Calculated properties

Within DFT (PBEsol), tetragonal CoAg7 [I4/mmm] (fixed CoPd7 cell) is found to have a lowest optical phonon at the zone centre (negative if imaginary) of 109.6 cm⁻¹. Within DD-r²SCANH, ε-Bi2O3 [Pccn] (-3% biaxial strain in the (100) plane) is found to have a calculated smallest direct gap of 3.650 eV. Experiment gives unstrained Bi2O3 (β, tetragonal, P-421c) a band gap of 2.58 eV. monoclinic PtAg2Cu3 [P2/m] was studied in optB86b-vdW, where its volume equals 14.1 Å³/atom. cubic nickel disilicide [Fm-3m] (biaxially strained by -1.5% in the (110) plane) was studied in DFT (PBEsol), where its phonon-limited resistivity at 300 K equals 10.9 μΩ cm. Measurements on unstrained NiSi2 (Fm-3m) find a resistivity of 50 μΩ cm (295 K). monoclinic ordered CuBS0.5Se1.5 [C2] was studied in Hartree-Fock, where its calculated band gap equals 8.63 eV. Within PET-MAD-S 1.6 (machine-learned potential), tetragonal Y2GeS [I-42d] is found to have a volume of 31.8 Å³/atom. tetragonal CaTi2Au3 [P4/mmm] was studied in HSE06 hybrid DFT, where its density of states within about 0.2 eV of the Fermi level equals 0.454 states/eV per atom, its spin polarisation near the Fermi level equals -5.48 % and its largest spin moment on one atom equals 1.061 μB. fcc calcium was studied in r2SCAN meta-GGA, where its lattice constant a equals 5.575 Å, its density equals 1.537 g/cm³, its mean distance to the nearest neighbour equals 3.942 Å and its shortest distance from Ca to another atom equals 3.942 Å. In the lab, it shows a = 5.58 Å and a density of 1.54 g/cm³ (given as relative density).